Calculated properties

Compound	Space group	System	Method	Remark	Highest Γ-point phonon frequency [cm-1]	experiment
CdMn2TiO6	No. 146	using the CdMn2SnO6 cell parameters	DFT-HSE06	without LO-TO splitting	642	-
alpha-GeSe	Pnma	-	r²SCAN+rVV10	without LO-TO splitting	236	GeSe (gamma, hexagonal layered, P63mc): highest zone-centre phonon = 269 cm⁻¹ (Raman spectroscopy)
Ta3In	P4/mmm	+2.4% biaxial strain in the (100) plane	HISS+SOC	without LO-TO splitting	184	-
MnPtCu2	I4/mmm	+4.5% uniaxial strain along [110], other dimensions held	DFT-PBEsol	without LO-TO splitting	225	-
WPd2Ag	No. 123	-0.75% biaxial strain parallel to (001)	MACE-MPA-0 (machine-learned potential)	without LO-TO splitting	171	-
Rb2AsOF5	I4mm	+0.5% biaxial strain in the (110) plane	DFT-PBEsol	without LO-TO splitting	845	-
Zr2N2Se	P63/mmc	-	DFT-HSE06	without LO-TO splitting	667	-
TiFeNiAl	F-43m	+3% biaxial strain in the (001) plane	EAM (force field)	without LO-TO splitting	282	-
TaPt	No. 51	-	DFT-HSE06	without LO-TO splitting	177	-
Ga4AlP3As2	No. 160	+3% biaxial strain parallel to (10-10)	DFT-PBEsol	without LO-TO splitting	406	-
ZnO	P63mc	-	rigid-ion Morse (force field)	without LO-TO splitting	678	-
Mg2HfZr3In6	No. 107	-	PET-OMAD-S (machine-learned potential)	without LO-TO splitting	236	-